We ran TPSSh on Cs2LaBiTe4 [P2/m] and found that its computed band gap is 2.0 eV.
When AlGaSrSe4 [P4/nbm] is calculated with DFT-r2SCAN, the mean electron mass is 0.33 m_e.
We ran DFT-PBEsol on MgAuP [P4/nmm] and found that its volume is 18 Å³/atom.
We ran r2SCAN+D3(BJ)-ATM on CsClF6 [R-3] (-1.6% biaxial strain in the (0001) plane) (remark: without LO-TO splitting) and found that its top optical phonon is 577 cm-1.
We ran DFT-HSE06 on HfMoSi2C4 [P3m1] (remark: without LO-TO splitting) and found that its top optical phonon is 784 cm-1.
We ran DFT-PBEsol on Ba2V3O9 [P21] (+1.5% uniaxial strain along [001]) and found that its lowest optical phonon at the zone centre (negative if imaginary) is 51.45 cm⁻¹.
We ran Stillinger-Weber (force field) on Cd5SSeTe3 [R3m] (+1.6% uniaxial strain along [0001]) and found that its energy relative to the unstrained cell is 1.744 meV/atom and its uniaxial stress, positive in tension is 1.145 GPa.
When BaSe2S [P-421m] is calculated with HISS, the bulk modulus is 34 GPa.
We ran r2SCAN+rVV10 on Mg9InSn2 [P4/mmm] (on the lattice of Mg9InGa2) and found that its computed band gap is 0.0 eV.
When GaCd2LiS4 [I-42m] (+3% biaxial strain in the (001) plane) is calculated with HSE03, the computed smallest direct gap is 2.783 eV, the energy relative to the unstrained cell is 5.856 meV/atom and the mean in-plane stress, positive in tension is 1.338 GPa.
We ran DFT-HSE06 on ZnSc3 [I4/mmm] (remark: doubtful: it relaxed to a cell whose proportions differ from the given one's by over 8%) and found that its volume is 22 Å³/atom.
When La4Ru4Si3Ge [I4mm] (at 0.5 GPa) is calculated with DFT-r2SCAN, the density of states within about 0.4 eV of the Fermi level is 0.654 states/eV per atom.
When CsNaMg2P2 [P4mm] is calculated with DFT-PBEsol (remark: without LO-TO splitting), the top optical phonon is 345 cm-1.
When BeCaPH [P3m1] is calculated with DFT-r2SCAN, the volume is 14 Å³/atom.
When ZnCdTe2 [Pmc21] (+3% shear strain between [100] and [001]) is calculated with mBJ, the computed band gap is 2.0 eV.
We ran DFT-r2SCAN on AgSbO2 [C2/c] and found that its computed smallest direct gap is 1.607 eV.
When AlAg2Pd2 [I4/mmm] is calculated with r2SCAN+SOC, the volume is 15 Å³/atom.
We ran r2SCAN+rVV10 on Sn3PO4F3 [R3] and found that its computed band gap is 4.1 eV. As measured, Sn3PO4F3 (R3) has a band gap of 4.31 eV (powder, 295 K, diffuse reflectance).
We ran DFT-HSE06 on Lu2BiSbO6 [R3] (-1% biaxial strain in the (0001) plane) and found that its computed band gap is 3.9 eV.
When BiLuO3 [R-3] (at 2 GPa) is calculated with DFT-HSE06, the computed band gap is 3.6 eV.
We ran PET-OMAD-S (machine-learned potential) on In4AlSb5 [R3m] and found that its volume is 33 Å³/atom.
When Ag2GeS2Te [Imm2] is calculated with DFT-HSE06, the mean electron mass is 0.14 m_e.
When Al4GaP5 [I-4m2] is calculated with SCAN, the computed band gap is 1.9 eV.
We ran rVV10 on Sn2VSe6 [R-3] (remark: not the ground state; doubtful) and found that its volume is 25 Å³/atom.